[LDA] ordered Cs1.5Rb0.5CdPb in #6, neutral v_Pb defect (site 2 of 2), periodic cell with 32 atoms: calculated widest gap near the Fermi level = 0.211 eV, calculated gap between filled and empty levels = 0.000 eV
[DD-RSH-CAM] ordered CdSe0.2Te0.8 in #119, neutral Se_Te defect (site 2 of 2), periodic cell with 30 atoms: calculated widest gap near the Fermi level = 1.440 eV, calculated gap between filled and empty levels = 1.440 eV; vs experiment: undoped CdSe0.2Te0.8 (alloy, F-43m): band gap 1.43 eV (photoluminescence)
[vdW-DF2] MgHfN2 in #141, Zn_Mg defect, substitution level 1/8: calculated widest gap near the Fermi level = 1.036 eV, calculated gap between filled and empty levels = 1.036 eV
[HSE06] HfSeTe, neutral v_Hf defect (next to 3 Se and 3 Te) in a sheet, periodic cell with 27 atoms: calculated widest gap near the Fermi level = 0.802 eV
[HISS] 4H-zinc sulfide: calculated widest gap near the Fermi level = 3.965 eV, calculated gap between filled and empty levels = 3.965 eV; vs experiment: band gap 3.85 eV (4H)
[HSE06] K4Na2AsBi in #187: calculated widest gap near the Fermi level = 0.482 eV, calculated gap between filled and empty levels = 0.482 eV
[HSE06] indium niobate in #13, Lu_Nb defect, substitution level 1/4: calculated widest gap near the Fermi level = 2.909 eV, calculated gap between filled and empty levels = 1.529 eV, net spin moment of the cell = 2 μB, largest spin moment on one atom = 0.788 μB
[HSE06] Ca4IrO6 in #167: calculated widest gap near the Fermi level = 2.741 eV, calculated gap between filled and empty levels = 0.991 eV, largest spin moment on one atom = 0.691 μB; vs experiment: ordered moment 0.42 μB (for Ir, 4 K, neutron powder diffraction)
[GAM] InGa4P5 in I-4, Sn substituting for Ga, 1 in 12: calculated widest gap near the Fermi level = 1.686 eV, calculated gap between filled and empty levels = 0.000 eV
[HSE06] MnSeO4 in Pnma, N substituting for O (2-fold site), 6.25% N (remark: not the ground state): calculated widest gap near the Fermi level = 2.061 eV, calculated gap between filled and empty levels = 2.061 eV, net spin moment of the cell = 19 μB, largest spin moment on one atom = 4.412 μB
[HSE06] Rb4CdP2 in #166, Si_P defect, substitution level 1/8 (remark: doubtful): calculated widest gap near the Fermi level = 0.776 eV, calculated gap between filled and empty levels = 0.776 eV
[HSE06] SrSbAsO6 in P312: calculated widest gap near the Fermi level = 5.145 eV, calculated gap between filled and empty levels = 5.145 eV
[r2SCAN+D3(BJ)] Cd6S5Se in C222: calculated widest gap near the Fermi level = 1.471 eV, calculated gap between filled and empty levels = 1.471 eV
[HISS] Rb2Ag2HfS4 in C222, Sr substituting for Rb, 1 in 8 (remark: doubtful: this method may have relaxed the cell to another structure than the given one): calculated widest gap near the Fermi level = 2.893 eV
[HSE06+D3(BJ)] ordered BiSbSe0.5Te2.5 in #12, Sn_Bi defect, substitution level 1/6: calculated widest gap near the Fermi level = 0.319 eV, calculated gap between filled and empty levels = 0.000 eV
[HSE06] In2S2Te in #109, Sb_S defect, substitution level 1/12: calculated widest gap near the Fermi level = 1.348 eV, calculated gap between filled and empty levels = 0.000 eV, net spin moment of the cell = 1 μB, largest spin moment on one atom = 0.310 μB